Calculated properties

Crystal, Space group, Case, Theory, Remark, Result, expt.
tetragonal Ga2PN, #123, -, r2SCAN, -, density of states within about 0.2 eV of the Fermi level 0.397 states/eV per atom; mean Fermi velocity 5.365 10⁵ m/s, -
wurtzite BeSe, P63mc, +3% biaxial strain in the (11-20) plane, WC, -, calculated smallest direct gap 3.511 eV, "unstrained BeSe (zincblende, F-43m): smallest direct gap 5.5 eV (direct gap at zone centre)"
Sr3S2Se, P-3m1, -, rMGGAC, -, calculated band gap 3.00 eV, -
tetragonal chromium disilicide, #123, -, rVV10, not the ground state, volume 13.9 Å³/atom, CrSi2 (P6422): volume 12.02 Å³/atom (diffraction)
orthorhombic ordered Mg0.5Zn0.5S0.75Te0.25, #38, -, PBE0+SOC, -, calculated band gap 2.58 eV, -
hexagonal Nb5CN4, #187, -, LDA, -, density of states within about 0.2 eV of the Fermi level 0.311 states/eV per atom, -
YNiP2, I-4m2, -, PBEsol, -, bulk modulus 134 GPa, -
tetragonal CdCaF4, #141, -, WC, -, lowest optical phonon at the zone centre (negative if imaginary) 91.99 cm⁻¹, -
orthorhombic ordered AlAs0.25Sb0.75, #25, -, r²SCAN+D4, doubtful, mean electronic relative permittivity 9.813; long-wavelength refractive index (mean over directions) 3.133, -
tetragonal ZnPtLa2N, #123, -, PET-OMat-S (machine-learned potential), -, formation energy -0.83 eV/atom, -
Heusler Co2TiGe, -, biaxially strained by +1% in the (110) plane, PBEsol, -, "density of states within about 0.2 eV of the Fermi level 0.406 states/eV per atom; mean Fermi velocity 2.569 10⁵ m/s; spin polarisation near the Fermi level 27.39 %; largest spin moment on one atom 1.017 μB; energy relative to the unstrained cell 2.704 meV/atom; mean in-plane stress, positive in tension 3.590 GPa", -
SiGe, P-6m2, -, PET-OMat-S (machine-learned potential), -, lowest optical phonon at the zone centre (negative if imaginary) 66.71 cm⁻¹, -
tetragonal InAg3Ba, #107, -, LDA, -, density of states within about 0.2 eV of the Fermi level 0.440 states/eV per atom, -
orthorhombic Ta3P5, #63, biaxially strained by +3% in the (010) plane, HSE06, -, calculated band gap 0.00 eV, -
orthorhombic Cu4BaSb2, #65, -, PBEsol, without LO-TO splitting, highest zone-center phonon frequency 227 cm-1, -
tetragonal ordered AlAs0.4Sb0.6, #119, biaxially strained by +2% in the (001) plane, r2SCAN, without LO-TO splitting, highest zone-center phonon frequency 350 cm-1, -